{"compound": "NbZr₂TiN₂", "space_group": "Amm2", "method": "MS0", "remark": "doubtful: it includes the strain energy of another functional's geometry", "formation energy [eV/atom]": -1.21}
{"compound": "ordered Ti₀.₅Zr₁.₅Ga", "space_group": "Fmm2", "method": "PBEsol", "resistivity at 300 K [μΩ cm]": 46.4}
{"compound": "Mn₂OsSi", "space_group": "Pmmm", "system": "+2.4% biaxial strain in (100), no Poisson relaxation", "method": "MACE-MPA-0 (machine-learned potential)", "energy relative to the unstrained cell [meV/atom]": 17.55, "mean in-plane stress, positive in tension [GPa]": 9.183}
{"compound": "Zr₂CrN", "space_group": "P3̄m1", "method": "HSE06", "volume [Å³/atom]": 17.0}
{"compound": "SrCaPd₂Zn", "space_group": "Imm2", "method": "AM05", "theoretical band gap [eV]": 0.00}
{"compound": "Nb₃Se", "space_group": "Pm3̄n", "method": "vdW-DF3-opt1", "formation energy [eV/atom]": -0.23}
{"compound": "Zn₂GeSiSb₃As", "space_group": "P1", "method": "PBEsol", "transverse speed of sound in a polycrystal [km/s]": 2.441, "elastic Debye temperature [K]": 272.8}
{"compound": "HfMnAu4", "space_group": "P4/mmm", "system": "at 8 GPa", "method": "rSCAN", "theoretical band gap [eV]": 0.00}
{"compound": "delafossite LaCuO₂", "system": "uniaxial [112̄0] strain of +1%", "method": "r²SCAN", "remark": "without LO-TO splitting", "highest zone-center phonon [cm-1]": 651, "observed": "unstrained LaCuO2 (3-layer polytype, R-3m): highest zone-centre phonon = 652 cm⁻¹ (powder, Raman)"}
{"compound": "In₃Ga₂Al₂As₇", "space_group": "I4̄m2", "method": "r²SCAN", "volume [Å³/atom]": 25.1}
{"compound": "BaCu₂HfS₄", "space_group": "I222", "system": "using the BaCu₂HfSe₄ cell parameters", "method": "HSE06", "theoretical smallest direct gap [eV]": 2.797}
{"compound": "LaBiO₂I₂", "space_group": "P4mm", "method": "HSE06", "volume [Å³/atom]": 27.3}
{"compound": "Nb₂O₅", "space_group": "C2/m", "method": "PBEsol", "remark": "doubtful: a label or description may not fit the structure that was computed; without LO-TO splitting", "highest zone-center phonon [cm-1]": 953, "observed": "highest zone-centre phonon = 995 cm⁻¹ (N, 298 K)"}
{"compound": "AlBAs₂", "space_group": "R3m", "system": "uniaxial [11̄00] strain of -1%", "method": "CAM-B3LYP", "volume [Å³/atom]": 18.0}
{"compound": "Cu₂GaScS₄", "space_group": "I4̄2m", "system": "using the Cu₂GaAlS₄ cell parameters", "method": "HSE06", "theoretical smallest direct gap [eV]": 2.512}
{"compound": "Mg3Cd2ZnS6", "space_group": "P-4m2", "method": "PBEsol", "long-wavelength refractive index (mean over directions)": 2.251, "birefringence (extraordinary less ordinary index)": -0.020}